PET-MAD-S 1.6 (machine-learned potential) run on TaNbO5 (space group P21/m), +1.6% biaxial strain in the (001) plane, other dimensions held finished: energy relative to the unstrained cell = 7.330 meV/atom, mean in-plane stress, positive in tension = 4.985 GPa
PBEsol run on Ca2GeO4 (space group P21/c) (remark: without LO-TO splitting) finished: top optical phonon = 787 cm⁻¹
HSE06@PBE run on SnGe3Si2N8 (space group Pm) finished: calculated smallest direct gap = 3.611 eV
HSE06@PBE run on Na2CaOF2 (space group P4/mmm), -1% biaxial strain in the (001) plane finished: calculated band gap = 3.8 eV
r2SCAN+rVV10 run on Ti3CN2 (space group I4/mmm) finished: density of states within about 0.2 eV of the Fermi level = 0.336 states/eV per atom
PBEsol run on LiMnAs (space group P4/nmm) (remark: doubtful) finished: density of states within about 0.2 eV of the Fermi level = 0.365 states/eV per atom
HSE06 run on HfVO4 (space group Pc), -3% biaxial strain in the (001) plane finished: calculated band gap = 2.4 eV
LDA run on rock-salt BaS finished: volume = 31 Å³ per atom [experiment: volume = 32.58 Å³/atom (diffraction)]
SevenNet-l3i5 (machine-learned potential) run on NaMn2InTe4 (space group I-42m) finished: energy of formation = -0.4 eV per atom
PBEsol run on Au3Pd (space group Pm-3m), on the lattice of Au3Cu finished: mean distance to the nearest neighbour = 2.826 Å, mean distance from the Pd site to its 12 nearest neighbours = 2.826 Å
SevenNet-l3i5 (machine-learned potential) run on GaAl2SbAs2 (space group I-4m2) finished: lowest optical phonon at the zone centre (negative if imaginary) = 73.82 cm⁻¹
LDA run on La3Ag3Si2Ge (space group P-6), +1% biaxial strain in the (0001) plane (remark: doubtful) finished: density of states within about 0.2 eV of the Fermi level = 0.166 states/eV per atom
r2SCAN run on Heusler LiAg2Sn (space group Fm-3m) finished: elastic constant C44 = 44.59 GPa, Poisson's ratio (Hill average) = 0.369
Stillinger-Weber (force field) run on Cd2ZnTe3 (space group I-4m2) finished: elastic constant C44 = 21.76 GPa, Poisson's ratio (Hill average) = 0.311, longitudinal speed of sound in a polycrystal = 3.525 km/s, transverse speed of sound in a polycrystal = 1.845 km/s, elastic Debye temperature = 193.5 K
PBEsol run on PbSiGe2 (space group R3m), -2% uniaxial strain along [1-100] finished: volume = 26 Å³ per atom
MACE-MPA-0 (machine-learned potential) run on ScCN (space group C2/m) finished: energy of formation = -0.5 eV per atom
PBEsol run on Hg2Nb2O7 pyrochlore, -0.5% biaxial strain in the (001) plane finished: lowest optical phonon at the zone centre (negative if imaginary) = -100.5 cm⁻¹
TPSS run on GaBN2 (space group Pmm2) (remark: doubtful) finished: hole mass (harmonic mean over directions) = 0.668 m_e
PBEsol run on Ba2SnPbO6 (space group I4/m) finished: calculated smallest direct gap = 0.487 eV
PBE run on Sb2S2Te (space group I4/mmm), on the lattice of In2S2Te (remark: doubtful) finished: density of states within about 0.2 eV of the Fermi level = 0.219 states/eV per atom
PET-MAD-S 1.6 (machine-learned potential) run on zinc-blende InP finished: volume = 26 Å³ per atom [experiment: volume = 25.41 Å³/atom (diffraction)]
PBEsol run on Sr3Bi4 (space group Fdd2) finished: energy of formation = -0.7 eV per atom
LDA run on Ge2ZrTiO6 (space group P4mm) finished: mean electron mass = 0.43 electron masses
PET-MAD-S 1.6 (machine-learned potential) run on TaNbVN3 (space group P-6m2), P-6m2 order with 14% unlike pairs finished: energy of formation = -1.3 eV per atom